Within DFT-PBE, alpha-sodium aluminate ((0001) biaxial strain, ε∥ = +2.4%, ε⊥ = 0) is found to have a mean nearest-neighbour distance of 2.089 Å, a min. O–1NN distance of 1.985 Å and a longest O–neighbour distance in the first coordination sphere of 1.985 Å.
Within DFT-PBEsol, CuO (cupric oxide) (P6₃mc, #186) is found to have a minimum optical phonon frequency ω_min at the Γ point (imaginary modes negative) of 66.38 cm-1.
Within HSE06@PBE, SiGe₂N₄ (P2₁/m, #11) (strained +4.5% in shear between [001] and [010]) is found to have a calculated band gap of 4.08 eV.
Within PBE+U, GdTiO₃Cl (C2/m, #12) is found to have a maximum site-projected spin moment of 6.840 μ_B.
LiRuCd₂ (Fm3̄m, #225) (constrained to the LiRuIn₂ lattice) was studied in PET-OMat-S (machine-learned potential), where its aggregate compressional wave velocity VP equals 3.888 km/s, its vt (polycrystal) equals 1.936 km/s and its Debye temperature from elastic wave velocities equals 249.7 K.
Within rVV10, Bi2Se (P-3m1) (+1% biaxial strain in the (0001) plane, other dimensions held) is found to have a near-Fermi-level density of states (DOS, window half-width ≈ 0.4 eV) of 0.589 states/eV per atom and an average in-plane normal stress (+ tensile, − compressive) of 0.872 GPa.
Measurements on Fe (Im-3m) find a volume of 11.76 Å³/atom (298 K, diffraction). Within RPBE, Fe (Im-3m) (started as Fmmm) is found to have a volume per atom of 11.8 Å^3/atom.
Within DFT-PBEsol, Ta4N5 (I4/m) (+2% biaxial strain in the (110) plane) is found to have a near-Fermi-level density of states (DOS, window half-width ≈ 0.2 eV) of 0.181 states/eV per atom, a total energy per atom referenced to zero strain of 17.72 meV per atom and an average in-plane normal stress (+ tensile, − compressive) of 12.61 GPa.